Simulation summary

Formula, Space group, Case, Method, V/N [A^3/atom], lab value
Ti2PtAl, "P3m1, No. 156", -, DFT (r2SCAN), 16.0, -
Al2BP3, "I-4m2, No. 119", -1% uniaxial strain along [100], DFT (PBEsol), 17.1, -
AlB2-type zirconium boride, "P6/mmm, No. 191", -, DFT (PBE), 10.3, volume 10.18 Å³/atom (diffraction)
LaAl2Ge2, "P-3m1, No. 164", -2% uniaxial strain along [0001], DFT (PBE), 22.9, unstrained LaAl2Ge2 (P-3m1): volume 22.43 Å³/atom (diffraction)
Mg3ZnO4, "I4/mmm, No. 139", +3.6% biaxial strain in the (001) plane, DFT (PBEsol), 9.9, -
Na4HCl3, "Pm-3m, No. 221", -, DFT (PBE), 21.9, -
copper, "Fm-3m, No. 225", -, GFN1-xTB (tight binding), 14.0, volume 11.83 Å³/atom (diffraction)
Ga2AlN3, "P3m1, No. 156", +2% biaxial strain in the (0001) plane, MACE-MPA-0+D3(BJ) (machine-learned potential), 11.4, -
zinc-blende aluminum monophosphide, -, at 0.5 GPa, DFT (PBEsol), 20.4, -
antifluorite dimagnesium stannide, "Fm-3m, No. 225", at 1.5 GPa, DFT (PBEsol), 24.7, Mg2Sn (Fm-3m) at ambient pressure: volume 25.80 Å³/atom (diffraction)
NbFeSb, F-43m, -, DFT (PBEsol), 17.0, -
zinc-blende GaSb, F-43m, -, DFT (PBEsol), 28.6, -
calcite-type scandium orthoborate, -, -, DFT (r2SCAN), 10.1, volume 9.93 Å³/atom (diffraction)
rock-salt strontium monosulfide, -, at 4 GPa, CHGNet 0.3.0 (machine-learned potential), 25.8, SrS (Fm-3m) at ambient pressure: volume 27.26 Å³/atom (diffraction)
SrLa3Bi2, "Immm, No. 71", -, DFT (r2SCAN), 35.3, -
cadmoselite (cadmium(II) selenide), -, -, SCAN, 28.7, volume 28.05 Å³/atom (diffraction)